First-principles data

According to r2SCAN+SOC, Hf2Zr2C3O (R-3m) (at 15 GPa) has a density of states within about 0.2 eV of the Fermi level of 0.272 states/eV per atom. According to PET-OMat-S (machine-learned potential), Ti₃Mo₃CN₅ (P3m1) has a lowest optical phonon at the zone centre (negative if imaginary) of 40.82 cm⁻¹. According to hybrid DFT (HSE06), HgMn2Zn2STe4 (P1) has a calculated band gap of 1.4 eV. At the DFT (r2SCAN) level, Y₅TiZn₆ (Immm) shows a density of states within about 0.4 eV of the Fermi level of 0.785 states/eV per atom, a shear modulus (Hill average) of 38.69 GPa, a Young's modulus (Hill average) of 98.18 GPa, a Poisson's ratio (Hill average) of 0.269, a longitudinal speed of sound in a polycrystal of 4.599 km/s and a transverse speed of sound in a polycrystal of 2.586 km/s. According to LAK, HfFe₄Pd (F4̄3m) has a density of states within about 0.2 eV of the Fermi level of 0.725 states/eV per atom, a spin polarisation near the Fermi level of -66.87 % and a largest spin moment on one atom of 2.695 μB. According to DFT-PBEsol, Au₈Ba₂Bi₃As (Pm) has a density of states within about 0.4 eV of the Fermi level of 0.315 states/eV per atom. According to optPBE-vdW, CoPt4Ni3 (I4/mmm) (at 4.5 GPa) has a net moment of 0.7 μB per atom. According to DFT-PBEsol, BaFeRhO₆ (P312) (under 1.5 GPa) (remark: doubtful) has a volume of 14 Å³ per atom. At the DFT-PBEsol level, RuTi₂O₆ (P312) ((0001) in-plane biaxial strain of -1.5%) shows a density of states within about 0.2 eV of the Fermi level of 0.429 states/eV per atom, a spin polarisation near the Fermi level of -33.96 %, a largest spin moment on one atom of 1.108 μB, an energy relative to the unstrained cell of 5.219 meV/atom and a mean in-plane stress, positive in tension of -5.178 GPa. According to hybrid DFT (HSE06), Rb₂SiSb₂ (Ibam) ((010) in-plane biaxial strain of +0.5%) has a calculated smallest direct gap of 1.435 eV, an energy relative to the unstrained cell of 0.274 meV/atom and a mean in-plane stress, positive in tension of 0.220 GPa. According to HSEsol, PdIn (Pm3̄m) has a density of states within about 0.2 eV of the Fermi level of 0.254 states/eV per atom and a mean Fermi velocity of 14.05 10⁵ m/s. According to GAM, Nb₂Co₂In (P4/mbm) has a lowest optical phonon at the zone centre (negative if imaginary) of 111.6 cm⁻¹. According to hybrid DFT (HSE06), Cs2PdHg2Cl8 (C2/m) (on the lattice of Rb2PdHg2Cl8) has a mean distance to the nearest neighbour of 2.485 Å and a mean distance from the Cs site to its 10 nearest neighbours of 3.583 Å. According to MACE-MPA-0 (machine-learned potential), Na₃AuTe₂ (I4₁32) (+1.2% [111] uniaxial strain) has an energy relative to the unstrained cell of 0.391 meV/atom and a uniaxial stress, positive in tension of 0.329 GPa. At the SCAN level, HfTi2Si3 (C2) (remark: doubtful: it includes the strain energy of another functional's geometry) shows an energy of formation of -0.8 eV per atom. At the DFT (r2SCAN) level, thortveitite-type Mn₂P₂O₇ shows a largest spin moment on one atom of 4.587 μB. At the DFT-PBEsol level, NiGe (C2/m) ((001) in-plane biaxial strain of +0.5%) shows a density of states within about 0.2 eV of the Fermi level of 0.392 states/eV per atom, an energy relative to the unstrained cell of 0.525 meV/atom and a mean in-plane stress, positive in tension of 1.280 GPa. According to optB88-vdW, W2GaC (P63/mmc) (on the lattice of Cr2GaC) has a density of states within about 0.2 eV of the Fermi level of 0.458 states/eV per atom. According to rMS-RPBEl, CaGaPb (P63/mmc) has a density of states within about 0.4 eV of the Fermi level of 0.201 states/eV per atom. According to DFT (r2SCAN), Mn₃Fe₇Ni₂Pd₂ (P4mm) (remark: doubtful: the result may owe much to the strain of another method's geometry) has a net moment of 2.2 μB per atom. According to hybrid DFT (HSE06), Li₂Ba₂BiSb (Imma) ((001) in-plane biaxial strain of +2%) has a volume of 32 Å³ per atom. According to HSE06+D3, InSe (C2/m) ((100) in-plane biaxial strain of -0.5%) has a longest distance from Se to its first shell of neighbours of 2.674 Å and a strain normal to the (100) plane of 0.082 %. According to hybrid DFT (HSE06), YTaN₂O (P4mm) has a calculated smallest direct gap of 2.646 eV. Experimentally, YTaN2O (alloy, Pnma) has a band gap of 2.1 eV (diffuse reflectance). According to SevenNet-l3i5 (machine-learned potential), VW₃ (Immm) has a shear modulus (Hill average) of 73.64 GPa, a Young's modulus (Hill average) of 203.9 GPa, a Poisson's ratio (Hill average) of 0.385, a longitudinal speed of sound in a polycrystal of 4.936 km/s, a transverse speed of sound in a polycrystal of 2.138 km/s and an elastic Debye temperature of 288.2 K. At the SevenNet-0 (machine-learned potential) level, K₂CaTa₂O₇ (I4/mmm) shows an energy of formation of -2.8 eV per atom. At the WC+SOC level, CaCuSb (P6₃/mmc) shows a density of states within about 0.2 eV of the Fermi level of 0.194 states/eV per atom. At the optB88-vdW level, TiZrCN (P4/mmm) shows a volume of 11 Å³ per atom. According to rev-vdW-DF2, TaW₃Se₈ (P6̄m2) has a volume of 21 Å³ per atom. At the DFT-PBEsol level, KTlCdHfS₄ (I222) shows a volume of 24 Å³ per atom. According to DFT (LDA), AgZnNbO₄ (I4̄) ((001) in-plane biaxial strain of -0.75%) has a calculated band gap of 2.0 eV. At the MN15 level, C₁₂H₁₀As₂Te₂ (P1) shows a calculated smallest direct gap of 3.237 eV. At the SG4 level, Nb12As3P (Fm-3) shows an energy of formation of -0.5 eV per atom.